PBE run on ordered Cd0.5Zn0.5Al2O4 (F-43m, no. 216), +4.5% uniaxial strain along [110] finished: mass per unit volume = 4.663 g/cm3, nearest-neighbor distance averaged over all atoms = 1.942 Å, d_min(O–first shell) = 1.908 Å, maximum distance from O to its first-shell neighbors = 2.114 Å, mean transverse normal strain = -1.339 %
CHGNet 0.3.0 (machine-learned potential) run on Cu2Nb2O7 (C2, no. 5) finished: average volume per atom = 17.4 A^3/atom
PBE run on Na2TaNbO6 (P4/mmm), -1% biaxial strain in the (001) plane finished: average volume per atom = 12.4 A^3/atom
WC run on PbSnS2 (R-3m), +1.5% biaxial strain in the (11-20) plane finished: average volume per atom = 25.1 A^3/atom
PBEsol run on YSbTeSe (R3m, no. 160) finished: mass per unit volume = 6.110 g/cm3, nearest-neighbor distance averaged over all atoms = 2.917 Å, lattice constant a = 4.502 Å, cell length c = 19.38 Å, ⟨d⟩ from the Sb site to its 3 NNs = 2.779 Å
PBE+D3(BJ)+SOC run on 2H-SnS2 (P-3m1), -2.4% biaxial strain in the (0001) plane finished: computed band gap Eg = 1.35 eV; vs experiment: unstrained SnS2 (hexagonal, P-3m1): band gap = 2.3 eV
PBE+D3(BJ) run on TiSn3S7Se (P3m1), -1.6% uniaxial strain along [1-100] finished: strain-induced change in total energy = 2.002 meV atom⁻¹, uniaxial stress (+ tensile, − compressive) = -1.756 GPa
PBE run on hexagonal gallium phosphide finished: elastic modulus C33 = 173.9 GPa, elastic modulus C44 = 41.14 GPa, Hill-averaged Poisson ratio = 0.231, empirical-model Hv = 7.567 GPa, longitudinal acoustic velocity (polycrystalline average) = 5.983 km s⁻¹, vt (polycrystal) = 3.538 km s⁻¹; vs experiment: GaP (F-43m): Poisson's ratio = 0.31 (single crystal), longitudinal speed of sound = 6.32 km/s (298 K), transverse speed of sound = 3.75 km/s; GaP (zincblende, F-43m): Knoop hardness = 9.27 GPa
PBEsol run on beta-Ge3N4 (P63/m), +1.5% biaxial strain in the (0001) plane, other dimensions held finished: nearest-neighbor distance averaged over all atoms = 1.853 Å, d_min(N–first shell) = 1.852 Å, maximum distance from N to its first-shell neighbors = 1.870 Å
AM05 run on Al2HfCN2 (I4/mmm, no. 139) finished: computed band gap Eg = 0.00 eV
PET-MAD-S 1.6 (machine-learned potential) run on CsAgF3 perovskite, +1.5% uniaxial strain along [110] finished: average volume per atom = 17.5 A^3/atom; vs experiment: unstrained CsAgF3 (I4/mcm): volume = 17.94 Å³/atom (diffraction)
PBE0 run on BaTiO3 (Amm2), +3% uniaxial strain along [010] finished: computed direct gap Eg,dir = 5.043 eV; vs experiment: unstrained BaTiO3 (P4mm): smallest direct gap = 3.05 eV (298 K, optical absorption)
revPBE run on ordered GeS0.5Se0.25Te0.25 (I-4m2, no. 119), at 2 GPa finished: computed band gap Eg = 0.00 eV
PBE run on Al5InWO12 (P1), +1% biaxial strain in the (001) plane finished: lattice constant a = 5.714 Å, lattice constant b = 5.851 Å, cell length c = 5.983 Å, mass per unit volume = 5.450 g/cm3, nearest-neighbor distance averaged over all atoms = 1.902 Å, d_min(Al–first shell) = 1.849 Å
r2SCAN+rVV10 run on SrAl2TiO6 (P4/mmm, no. 123) finished: formation energy per atom = -2.95 eV per atom
PBEsol run on Fe3Co10Pd (P3m1) finished: average volume per atom = 10.9 A^3/atom
LDA run on MnCdSb2S2 (Pm, no. 6) finished: average volume per atom = 20.3 A^3/atom
revPBE+D3(BJ) run on AgH4InO4 (P2/m, no. 10) finished: computed band gap Eg = 0.52 eV
r2SCAN run on hcp technetium finished: average volume per atom = 14.2 A^3/atom; vs experiment: volume = 14.30 Å³/atom (diffraction)
PBEsol run on hafnium diselenide, sheet, +1.6% uniaxial strain in its plane, at right angles to a shortest lattice vector finished: strain-induced change in total energy = 2.075 meV atom⁻¹, uniaxial stress (tension positive) = 1.095 N/m
r2SCAN run on monoclinic nickel tungstate, spins ferromagnetic finished: lattice constant a = 4.586 Å, lattice constant b = 5.663 Å, cell length c = 4.919 Å, mass per unit volume = 7.968 g/cm3, nearest-neighbor distance averaged over all atoms = 1.883 Å, cell angle beta (conventional cell) = 90.06 degrees; vs experiment: NiWO4 (P2/c): a = 4.599, b = 5.661, c = 4.907 Å (powder, on the paper's own axes)
PBE+D3(BJ) run on In5Ga3Te3Se5 (Cm) finished: average volume per atom = 29.6 A^3/atom
r2SCAN run on BaSrHfPbO6 (Pmm2) (remark: doubtful) finished: hole conductivity effective mass (directional harmonic mean) = 1.303 m₀
SCAN run on ordered ZnGeAs0.5P1.5 (C2, no. 5) finished: conduction-band effective mass = 0.23 m₀